First-principles data

revPBE0 gives RuAsP (Pmn2_1) ((001)-plane biaxial strain: +2%) a calculated Eg of 1.58 eV. Experiment gives unstrained RuAsP (phase not stated) an optical gap of 0.8 eV (298 K, approximate, sintered powder, diffuse reflectance).
r²SCAN predicts that In3Ga2As5 (R3m) (biaxially strained by +3% in the (0001) plane, cell otherwise fixed) (remark: doubtful: the gap is so narrow that the bands may be crossed or inverted) has a calculated Eg of 0.11 eV.
HSE06 predicts that Cs3NaSe (Pm-3m) has a calculated Eg of 0.62 eV.
M11 predicts that BaZrP2O8 (C2/m) (in the unit cell of BaGeP2O8) has a calculated Eg of 11.86 eV.
HSE06 predicts that NaAu3ZrSe4 (P-43m) has a calculated Eg of 0.94 eV.
WC predicts that MnPd7 (Fm-3m) (remark: not the ground state) has a calculated Eg of 0.00 eV.
HSE12s predicts that PdGa2 (I4/mcm) has a calculated Eg of 0.00 eV.
HSE06+D3(BJ) gives 1T-SnSe2 (P-3m1) (+2% uniaxial strain along [0001], other dimensions held) a calculated Eg of 1.33 eV. Experimentally, unstrained SnSe2 (P-3m1) has a band gap of 1.23 eV (piezoreflectance and absorption).